First-principles data

compound	space group	system	measured	method	remark	result
Si2BGe	C2/m	-	-	HSE	doubtful: a label or description may not fit the structure that was computed	calculated bandgap 0.00 eV
MgLa2SiO6	R-3	-	-	GGA-PBEsol	doubtful: two programs disagree under PBEsol	elastic Debye temperature θ_D 495.4 K
MoSnS2Se2	C2/m	-	-	rVV10	-	V/N 23.1 Å^3/atom
CuSiO3	Pmma	-	-	mBEEF	not the ground state	net magnetization 0.20 Bohr magnetons per atom
MnAl2TiO6	R3	(0001) in-plane biaxial strain of +1%	-	HSE	not the ground state	maximum spin magnetic moment on a single atom 4.329 Bohr magnetons; strain energy 2.974 meV atom⁻¹; average in-plane stress (tensile positive) 4.964 GPa
ScHfZr2N4	P2/m	-	-	SevenNet-l3i5 (machine-learned potential)	-	incompressibility 238 GPa
W2Mo2NbCrC6	Cm	(001) in-plane biaxial strain of -3.6%	-	optB88-vdW	-	N(E) within ~0.4 eV of E_F 0.340 states/eV per atom
CsAuZnSe2	Cmme	-	-	r²SCAN+D4	-	m_h* (harmonic average over directions) 0.699 m0
FePt5	Cmmm	spins alternating (001) planes	-	r²SCAN	-	N(E) within ~0.4 eV of E_F 0.851 states/eV per atom; maximum spin magnetic moment on a single atom 3.520 Bohr magnetons
Pb3O4	Pbam	-	-	B3PW91	-	calculated minimum direct band gap 2.955 eV; median of the optical transition energies 7.067 eV
Ta2IrAl5	C2/m	-	-	r²SCAN	-	N(E) within ~0.2 eV of E_F 0.482 states/eV per atom
Ni5CuSb2	R-3m	-	-	GGA-PBEsol	-	calculated bandgap 0.00 eV
V2NiAl2B2	Cmmm	(001) in-plane biaxial strain of -2%	-	GGA-PBEsol	-	V/N 10.3 Å^3/atom
In4Al2P3As3	P3m1	-	-	PET-MAD-S 1.6 (machine-learned potential)	-	formation energy -0.43 eV atom⁻¹
Sr2NiTaO6	Fm-3m	-	-	r²SCAN	-	spectral reflectance at 589 nm 7.778 %; refractive index at 589 nm 1.752; refractive index at 193 nm 1.386
ZrNbCAs	P63mc	-	-	PBEsol+DMFT	-	calculated bandgap 0.00 eV
AlB2N2Sb	Imm2	-	-	r²SCAN	-	N(E) within ~0.2 eV of E_F 0.174 states/eV per atom
ordered La2Si0.5Ge0.5Br2	P2/m	-	-	PET-MAD-S 1.6+D3(BJ) (machine-learned potential)	-	V/N 32.3 Å^3/atom
Ba3GeTe4	P4/mmm	-	-	rSCAN	-	conduction-band effective mass 0.20 m0
ordered Sn2PbS1.5Te1.5	P2/m	-	-	r²SCAN	-	theoretical density 6.293 g/cm³; mean NN distance 2.894 Å; cell parameter a 7.671 Å; lattice constant b 4.334 Å; c-axis length 10.86 Å; lattice parameter β (conventional cell) 90.32 deg
TaCo4Ga3	I4/mmm	-	-	PBEsol+DMFT	-	max. long-lived d moment (PM state) 0.363 Bohr magnetons; max. instantaneous d moment 1.413 Bohr magnetons; quasiparticle mass enhancement 1.659
H4Hg2N2BrCl	Pmm2	-	-	GGA-PBEsol	-	V/N 15.5 Å^3/atom
Pd5Ag2Bi	I4/mmm	-	-	r²SCAN	-	formation energy -0.16 eV atom⁻¹
Cs2MgGeS4	I-42m	-	-	GGA-PBEsol	-	ε(0) 7.6
β-SnSe	-	-	SnSe (orthorhombic layered Pmcn, Pnma): smallest direct gap = 1.05 eV (300 K, polarised white-light reflection/transmission)	rMGGAC	doubtful: the run may have ended in a false, metastable or unconverged electronic or spin state	calculated minimum direct band gap 0.848 eV
BGa3Al3Sb7	R3m	-	-	MS0	doubtful: it includes the strain energy of another functional's geometry	formation energy -0.04 eV atom⁻¹
IrCu4Ag	P3m1	-	-	GGA-PBEsol	-	frequency of the lowest Γ-point optical mode (negative values denote imaginary frequencies) 44.06 cm^-1
CuNbO3	P21/c	(100) in-plane biaxial strain of +0.8%	unstrained CuNbO3 (C2/m): volume = 13.54 Å³/atom (diffraction)	MACE-MPA-0 (machine-learned potential)	-	V/N 11.7 Å^3/atom
TlNbF8	Amm2	-	-	SevenNet-0 (machine-learned potential)	-	V/N 14.7 Å^3/atom
Ag2SbOF5	Imm2	-	-	SOGGA	-	formation energy -1.51 eV atom⁻¹
SrCuSeF	P4/nmm	(001) in-plane biaxial strain of -1.5%	-	RS-DDH	-	strong optical absorption onset E_onset at 10 μm⁻¹ 3.626 eV; spectral reflectance at 589 nm 16.82 %; refractive index at 589 nm 2.391; extinction coefficient k at 589 nm 0.000; refractive index at 193 nm 2.187; extinction coefficient k at 193 nm 1.214
InAl4BAs6	P3m1	-	-	revPBE0	-	calculated minimum direct band gap 1.054 eV